Task: estimate the r2SCAN result for TlGaTeSe (Ama2, #40).
Answer: electron effective mass 0.50 m_e

Task: estimate the r2SCAN result for zinc blende magnesium sulfide.
Answer: calculated band gap 4.1 eV

Q: What does MS2 give for Ag2AlGaSe4 (I-4, #82)?
A: The electron effective mass is 0.13 m_e.

Task: estimate the PET-OMat-S (machine-learned potential) result for a 2D form of Mo3Se5S.
Answer: formation energy -0.7 eV/atom

Task: estimate the optB88-vdW result for Co2Cu2AlGaAs2 (Pm, #6) (under biaxial strain of +2.4% in the (100) plane, other dimensions fixed).
Answer: density of states within about 0.2 eV of the Fermi level 0.430 states/eV per atom

Q: What does HSE06 give for Ge2S2TeSe (P3m1)?
A: The calculated band gap is 0.0 eV.

Q: What does MS2 give for rock salt cadmium telluride?
A: The density of states within about 0.2 eV of the Fermi level is 0.400 states/eV per atom and the mean Fermi velocity is 5.410 10⁵ m/s.

Task: estimate the PBEsol result for Hf2CoPt3Si4 (C222, #21).
Answer: calculated band gap 0.0 eV

Q: What does PBE give for Mn3Sn (P63/mmc, #194) (under biaxial strain of +1% in the (0001) plane, other dimensions fixed)?
A: The largest spin moment on one atom is 1.847 μB.
Measurements on unstrained Mn3Sn (P63/mmc) find an ordered moment of 3 μB (for Mn, by neutron diffraction).

Q: What does GW (G₀W₀@PBE) give for CaMg2Bi2 (P-3m1, #164)?
A: The calculated smallest direct gap is 0.962 eV.

Q: What does GW (G₀W₀@PBE) give for BaPbSn2O6 (Amm2, #38) (-4.5% equibiaxial strain in (100))?
A: The calculated band gap is 3.2 eV.

Task: estimate the r2SCAN result for cassiterite (tin dioxide) (+1.6% equibiaxial strain in (001)).
Answer: lattice constant a 4.836 Å, lattice constant c 3.167 Å, density 6.757 g/cm³, mean distance to the nearest neighbour 2.066 Å, shortest distance from Sn to its first shell of neighbours 2.066 Å and longest distance from Sn to its first shell of neighbours 2.093 Å
Experimentally, unstrained SnO2 (cassiterite, P42/mnm) has a density of 7 g/cm³ (synthetic). Experimentally, unstrained SnO2 (rutile, P42/mnm) has a = 4.737, c = 3.186 Å (low temperature).

Q: What does SCAN give for NbW2MoSi8 (Cmmm, #65) (remark: doubtful: the average over energy may be far from the value at the Fermi level itself, and can even change the other way)?
A: The density of states within about 0.4 eV of the Fermi level is 0.225 states/eV per atom.

Q: What does vdW-DF give for ScBN2 (P3m1, #156) (using the InBN2 cell parameters) (remark: doubtful)?
A: The electron effective mass is 1.17 m_e.

Q: What does PBE+U give for NaPdFeF6 (P42nm)?
A: The magnetic moment is 0.3 μB/atom.

Q: What does PBE+D2 give for InGaSe2 (R3m)?
A: The calculated band gap is 0.3 eV.

Task: estimate the SevenNet-0 (machine-learned potential) result for L12 Pt3Fe (remark: not the ground state).
Answer: longitudinal speed of sound in a polycrystal 4.305 km/s, transverse speed of sound in a polycrystal 1.757 km/s and elastic Debye temperature 242.2 K

Q: What does LDA give for CaCdBr4 (P2/m)?
A: The calculated band gap is 2.7 eV.

Task: estimate the WC result for MgCoO2 (P3m1, #156) (remark: not the ground state).
Answer: magnetic moment 0.8 μB/atom

Q: What does PBE give for CdZn5O6 (P3m1) (at 8 GPa)?
A: The change in volume is -5.709 %.

Q: What does B3LYP give for Cd3ZnO4 (P-43m, #215)?
A: The calculated smallest direct gap is 1.548 eV.
Measurements on Cd3ZnO4 (alloy, Fm-3m) find an optical gap of 2.8 eV.

Q: What does LDA give for LiAgAu2I8 (P-1, #2) (remark: doubtful: it includes the strain energy of another functional's geometry)?
A: The formation energy is -0.6 eV/atom.

Task: estimate the PBEsol result for Ba2NbZrO6 (P4/mmm, #123).
Answer: lattice constant a 4.134 Å, lattice constant c 8.286 Å, density 6.506 g/cm³, mean distance to the nearest neighbour 2.223 Å, shortest distance from Zr to its first shell of neighbours 2.067 Å and longest distance from Zr to its first shell of neighbours 2.121 Å

Task: estimate the r2SCAN result for MnZrO3 (R3c, #161) (-1% equibiaxial strain in (0001)).
Answer: magnetic moment 0.0 μB/atom